{"compound": "MoMn₂Pt", "space_group": "P4/mmm", "system": "at the lattice parameters of CrMn₂Pt", "method": "WC", "density of states within about 0.2 eV of the Fermi level [states/eV per atom]": 0.756, "mean Fermi velocity [10⁵ m/s]": 4.170, "spin polarisation near the Fermi level [%]": -20.21, "largest spin moment on one atom [μB]": 0.975}
{"compound": "PtTeSe", "space_group": "P3m1", "method": "WC", "remark": "doubtful: it relaxed to a cell whose proportions differ from the given one's by over 8%", "density of states within about 0.4 eV of the Fermi level [states/eV per atom]": 0.354}
{"compound": "BaAgP", "space_group": "P6₃/mmc", "method": "SCAN+rVV10", "calculated smallest direct gap [eV]": 0.749}
{"compound": "In3As2Sb", "space_group": "P31m", "method": "GGA-PBEsol", "lowest optical phonon at the zone centre (negative if imaginary) [cm⁻¹]": 33.85, "mean lattice thermal conductivity at 300 K [W/(m K)]": 9.189, "lattice thermal conductivity across the c axis at 300 K [W/(m K)]": 9.069, "lattice thermal conductivity along the c axis at 300 K [W/(m K)]": 9.429, "mean lattice thermal conductivity at 300 K with a single isotope of each element [W/(m K)]": 9.210}
{"compound": "LaYW2N6", "space_group": "Amm2", "method": "rVV10", "calculated smallest direct gap [eV]": 1.496}
{"compound": "ZrVBr₆", "space_group": "P3̄1m", "system": "at 4.5 gigapascals", "method": "HSE06+D3(BJ)", "volume [Å³/atom]": 24.5}
{"compound": "HfZrMoRh", "space_group": "P4mm", "method": "HSE06 hybrid DFT", "remark": "doubtful: differences from other cells or methods may come from unequal k-meshes, smearings or other settings; without LO-TO splitting", "highest zone-center phonon [cm-1]": 219}
{"compound": "Au2Ag2In", "space_group": "C2/m", "method": "r2SCAN+SOC", "calculated band gap [eV]": 0.00}
{"compound": "Al₃B₂P₃As₂", "space_group": "R3m", "method": "GGA-PBEsol", "volume [Å³/atom]": 17.6}
{"compound": "SnSi₂O₆", "space_group": "Ima2", "method": "GGA-PBEsol", "remark": "doubtful: the cell and its end members may not have kept one structure", "energy of mixing from SiO2 and SnO2 in the Ibam structure [meV/atom]": 43.34}
{"compound": "Cs2HgSe2", "space_group": "I4/mmm", "measured": "Cs2HgSe2 (Pbam): optical gap 3.0 eV (at an unstated temperature, by diffuse reflectance, on a powder)", "method": "GGA-PBEsol", "calculated smallest direct gap [eV]": 1.772}
{"compound": "Ag4IClBr2", "space_group": "I-4", "method": "GGA-PBEsol", "elastic Debye temperature [K]": 97.07}